Crystal; Space group; measured; Functional; Cell volume per atom [Å3/atom]
triclinic GeNbCl₅F₃; P1̄, No. 2; -; r²SCAN+rVV10; 23.3
tetragonal TbNi₂Si₂; I4/mmm, No. 139; volume = 14.90 Å³/atom (diffraction); r²SCAN; 14.8
tetragonal aluminium orthovanadate; I4₁md, No. 109; -; r²SCAN; 9.3
chalcopyrite copper thiogallate; -; volume = 18.72 Å³/atom (diffraction); r²SCAN; 18.6
CaNiF5; C2/c; -; r²SCAN+U; 13.6
rhombohedral TeSe₂; R3̄m, No. 166; -; HSE06+D3; 28.4
MgSi8C8; R-3m; -; HSE; 10.6
tetragonal Ca₃Cd; P4₂/n, No. 86; -; GGA-PBEsol; 34.2
CrTi3O3N3; R3; -; r²SCAN; 10.2
tetragonal MgHg₂ZnSe₄; I4̄2m, No. 121; -; r²SCAN+rVV10; 26.5
rhombohedral LaAgOTe; R3̄m, No. 166; -; r²SCAN; 23.2
triclinic Be₃SiO₅; P1̄, No. 2; -; r²SCAN; 9.1
orthorhombic lithium metaborate; Pnma, No. 62; LiBO2 (P21/c): volume = 9.26 Å³/atom (diffraction); r²SCAN+rVV10; 9.4
ErBiV2W2O12; P21; -; r²SCAN+U; 11.8
Na6Lu8O12(O2)3; P21/c; -; r²SCAN; 13.0
Ga4Zr3O12; P4/nbm; -; r²SCAN; 12.3
orthorhombic CsBaVO₄; P2₁2₁2₁, No. 19; -; r²SCAN; 18.4
monoclinic ZrTi₅N₆; C2/m, No. 12; -; r²SCAN; 9.9
Ba4SrO5; Cmcm; -; HSE; 20.4
hexagonal KNdF₄; P6̄, No. 174; -; r²SCAN; 14.7
rhombohedral FeCrO₃; R32, No. 155; -; r²SCAN+U; 9.9
rhombohedral Sc₂ZrMo₂C₅; R3m, No. 160; -; r²SCAN; 11.5
orthorhombic hafnium(IV) oxide; Pbcn, No. 60; HfO2 (P21/c): volume = 11.53 Å³/atom (diffraction); HSE; 12.3
rhombohedral CaGa₂N₂; R3̄m, No. 166; -; r²SCAN; 13.2